LiMoS2 (P-1) was studied in HSE06, where its theoretical bandgap energy equals 1.63 eV.

BaGe2S5 (Cm) was studied in r2SCAN, where its magnetization M equals 0.00 μB per atom.

Within r2SCAN, CdSc2S4 (Fd-3m) (temperature: 300, carriers: electrons, doping: 19) is found to have an electron deformation potential of 1.4 eV, an ε_∞ used in AMSET of 6.5, an AMSET input static dielectric constant ε_0 of 14.8, an effective polar-mode energy E_po of 41 meV and a longitudinal elastic constant c_l (input to AMSET) of 113 GPa.

Within r2SCAN, K3BP2 (P42/mnm) is found to have a formation energy from the elements of -0.45 eV/atom.

Cs2InAlH6 (C2/m) was studied in r2SCAN, where its mass per unit volume equals 3.07 g/cm³, its decomposition energy (negative if stable) equals 15 meV/atom and its crystal binding energy relative to isolated atoms equals 2.41 eV/atom.

Within r2SCAN, LaEu2P2 (P-3m1) is found to have a largest atomic magnetic moment of 6.83 Bohr magnetons, a net magnetization of 1.10 T, a modulus of the electron spin polarization P(E_F) of 99 % and a ferromagnetic stabilization energy relative to the lowest competing magnetic order of 10 meV per magnetic atom.

Cs2VBr6 (I4/mmm) was studied in r2SCAN+U (remark: the magnetic order is undecided), where its magnetization M equals 0.11 μB per atom.

Within r2SCAN, lithium disilicate (P-4) is found to have a formation energy from the elements of -2.75 eV/atom. As measured, Li2Si2O5 (Ccc2) has a formation enthalpy of -2560 kJ/mol (powder, 298.15 K, hydrofluoric acid solution calorimetry).